DFT results

## CaGeTe2 (space group P4/mmm)
PET-MAD-S 1.6 (machine-learned potential) results
C44: 17.19 GPa
Poisson's ratio ν_H in the Hill approximation: 0.231
aggregate compressional wave velocity V_P: 4.054 km/s
polycrystalline shear wave velocity: 2.399 km/s
elastic Debye temperature θ_D: 254.6 K

## CoSi (cobalt monosilicide) (space group C2/m)
LDA results
electronic density of states near the Fermi level (within about 0.2 eV): 0.369 states/eV per atom
Fermi velocity averaged over the Fermi surface: 2.394 10⁵ m/s
energy difference ΔE with respect to the P213 phase: 95.84 meV/atom

## CuAlS2 (copper aluminum sulfide) (space group P42/m)
r²SCAN results
static dielectric constant κ: 5.3
experimental value: CuAlS2 (I-42d): static permittivity = 7

## CuPdLaCa (space group F-43m)
GGA-PBEsol results
bulk elastic modulus: 64 GPa

## RuLuKH6 (space group F-43m)
GGA-PBEsol results
remark: doubtful
orientationally averaged effective hole mass (harmonic average): 6.577 m_0

## SnCa2GeSe4 (space group P2/m), -1.5% (001) biaxial strain
GGA-PBEsol results
remark: doubtful
average electronic part of the relative permittivity: 10.52
isotropically averaged refractive index n(λ → ∞): 3.244

## RuSc2Mg (space group P4/mmm), in the MgSc2Zr lattice
LDA results
frequency of the lowest Γ-point optical mode (negative values denote imaginary frequencies): 97.35 1/cm

## ZnBe2MgSe2S2 (space group P2)
r²SCAN results
D_calc: 3.588 g/cm^3
average nearest-neighbor distance: 2.246 Å
a-axis lattice constant: 5.291 Å
b-axis length: 5.283 Å
c-axis length: 5.459 Å
cell angle beta (conventional cell): 90.42 deg

## AlCuNiTi (space group F-43m)
BLYP results
volume per atom: 13.7 Å3/atom

## Lu2MgO4 (space group Imma)
r2SCAN+D3(BJ)-ATM results
volume per atom: 13.1 Å3/atom

## BaHN (space group Pnma)
r2SCAN+D3(BJ) results
effective mass of electrons: 0.59 m_0

## GaLaSeS (space group Pm)
GGA-PBEsol results
polycrystalline shear wave velocity: 2.595 km/s
elastic Debye temperature θ_D: 302.3 K

## MoCrSi4C6 (space group P3m1)
TM results
volume per atom: 10.8 Å3/atom

## SrMgZn2Ge2 (space group P-3m1)
HSE results
calculated energy band gap: 0.00 eV

## InCuPdHf (space group F-43m)
r2SCAN-L results
volume per atom: 17.0 Å3/atom

## Mo2W (space group P-1), -1.5% (010) biaxial strain
MVS results
electronic density of states near the Fermi level (within about 0.2 eV): 0.516 states/eV per atom

## AgSr2Sb (space group R-3m)
MACE-MPA-0 (machine-learned potential) results
frequency of the lowest Γ-point optical mode (negative values denote imaginary frequencies): 64.58 1/cm

## AlIn5As3P3 (space group P3m1)
vdW-DF3-opt2 results
volume per atom: 26.4 Å3/atom

## anatase (titania), +0.8% axial strain in the [001] direction
LDA results
volume per atom: 11.1 Å3/atom
experimental value: unstrained TiO2 (I41/amd): volume = 11.35 Å³/atom (298 K, diffraction)

## Cu7Ag (space group P4/mmm)
EAM (force field) results
volume per atom: 12.7 Å3/atom

## CuIrAg4 (space group I422)
r²SCAN results
volume per atom: 16.9 Å3/atom

## Zr3Nb3N4 (space group R32)
PET-OMAD-S (machine-learned potential) results
modulus of rigidity (Hill average): 116.4 GPa
polycrystalline Young's modulus (Hill): 295.5 GPa
C11: 364.2 GPa
C12: 122.7 GPa
C13: 144.8 GPa
C33: 368.4 GPa

## Y2MgSiN4 (space group I-42m)
RPA@r2SCAN results
E_form: -1.25 eV atom⁻¹

## AlMgB4 (space group P6/mmm), periodic 2/2 multilayer
GGA-PBEsol results
volume per atom: 8.9 Å3/atom